DFT results

## CuHg(SeO3)2 (P2_1/c, monoclinic)
revPBE results
remark: it relaxed far from the starting structure
spin magnetic moment μS on the copper atom: 0.58 Bohr magnetons

## Cs2CuCl4 (Pnma)
AM05 results
spin magnetic moment μS on the copper atom: 0.49 Bohr magnetons

## Tl2Ba2CaCu2O8 (I4/mmm)
revTPSS results
spin magnetic moment μS on the copper atom: 0.00 Bohr magnetons

## Ba2CuTeO6 (C2/m, monoclinic)
optB86b-vdW results
spin magnetic moment μS on the copper atom: 0.52 Bohr magnetons

## Cu4O3 (I41/amd)
rVV10 results
spin magnetic moment μS on the copper atom: 0.43 Bohr magnetons
experiment: ordered moment = 0.46 μB (for Cu, on Cu²⁺, the only magnetic site, by neutron diffraction, on a natural single crystal)

## Rb2CuCl4 (Cmce)
BEEF-vdW results
spin magnetic moment μS on the copper atom: 0.51 Bohr magnetons

## green phase BaSm2CuO5
LDA results
remark: 4f moments left out
spin magnetic moment μS on the copper atom: 0.51 Bohr magnetons

## Cu2O(SO4) (C2/m)
vdW-DF3-opt2 results
spin magnetic moment μS on the copper atom: 0.49 Bohr magnetons
experiment: ordered moment = 0.86 μB (monoclinic dolerophanite, for Cu, 1.5 K, neutron powder diffraction)

## Ho-211 (BaHo2CuO5)
r2SCAN+U results
remark: 4f moments left out
spin magnetic moment μS on the copper atom: 0.65 Bohr magnetons

## CuCd(SeO3)2 (P2_1/c, monoclinic)
revTPSS results
spin magnetic moment μS on the copper atom: 0.63 Bohr magnetons

## Sr2CuO2Br2 (I4/mmm, tetragonal)
HSEsol results
spin magnetic moment μS on the copper atom: 0.66 Bohr magnetons

## triclinic copper tungstate
rVV10 results
spin magnetic moment μS on the copper atom: 0.57 Bohr magnetons
experiment: ordered moment = 0.67 μB (triclinic cuproscheelite, for Cu)